With PBE+D3(BJ), we obtain for a freestanding sheet of BiSb3Se3Te3 (Cm) (number of layers: 2) an average distance from each atom to its closest neighbor of 2.872 Å, a z_max − z_min of the atomic positions of 17.23 Å and an average interlayer distance d of 9.810 Å. With DFT-LDA, we obtain for the (001) surface plane of Pt2Mo-type VNi2 (Immm) (7.5-Å-thick slab) (remark: doubtful: it includes the strain energy of another functional's geometry) a surface formation energy of 3.3 J/m2. Calculations on InGa2Al3As4P2 (P1) with DFT (r2SCAN) yield a hole effective mass mh* harmonically averaged over directions of 0.241 m₀. Calculations on Y2InCu3O6 (C2/m) with SevenNet-0+D3(BJ) (machine-learned potential) yield a K0 of 118 GPa. Calculations on chalcopyrite ZnSnP2 with PET-OMat-S (machine-learned potential) yield a volume per atom of 23 Å^3/atom. With RPBE, we obtain for a (11-20) film of Al (about 10 Å thick, with Sc for the outermost Al) a N(E) within ~0.2 eV of EF of 0.934 states/eV per atom. With PBE+D3(BJ), we obtain for a Bi-for-Ta substitution in TaMoS3Te (P3m1) (sublattice concentration 1/4) a substitution energy E_sub of 4.5 eV. Calculations on Ba2CoO4 (Pnma) with DFT (r2SCAN) (remark: not the ground state) yield a calculated maximum bandgap in the neighbourhood of the Fermi energy of 1.093 eV and a calculated energy separation between the highest filled and lowest empty states of 1.093 eV. Calculations on In4PAs2Sb (Pmm2) with PBEsol+D3(BJ) yield a volume per atom of 28 Å^3/atom. Calculations on a sheet of ZrSnSe4 (P2/m) (2 layers) with PBE+D3(BJ) yield a cleavage energy of 0.4 J/m2. With DFT (PBE), we obtain for the (110) surface plane of NaCl (8.1-Å-thick slab) an ionisation energy of 6.4 eV. As measured, NaCl (Fm-3m) has an ionisation energy of 8.54 eV (photoelectric threshold). With DFT (PBEsol), we obtain for Co2B (I4/mcm) a lattice parameter along the a axis of 4.901 Å and a c lattice constant of 4.178 Å. Measurements on it find a = 5.02, c = 4.22 Å (tetragonal CuAl2-type). Calculations on the (10-10) surface plane of ordered Ge0.75Si0.25 (P6_3mc) (H-terminated 10.4 Å slab) with DFT (PBE) yield a CBM depth below vacuum of 3.7 eV. Calculations on the (11-20) surface of PbCdSSe (R3m) (8.3 Å film) with DFT (PBE) yield an ionisation energy of 5.3 eV. With DFT (PBE), we obtain for Ga substituting for Si in Si2N2O (Cmc21) (1 in 12) a lattice parameter along the a axis of 9.050 Å, a b-axis length of 5.579 Å, a c lattice constant of 4.943 Å, a ⟨dNN⟩ (dopant site, 4-fold coordination) of 1.884 Å and a relative variation of the volume per atom of 2.493 %. With DFT (PBEsol), we obtain for In3AsSb2 (P-3m1) a N(E) within ~0.2 eV of EF of 0.548 states/eV per atom.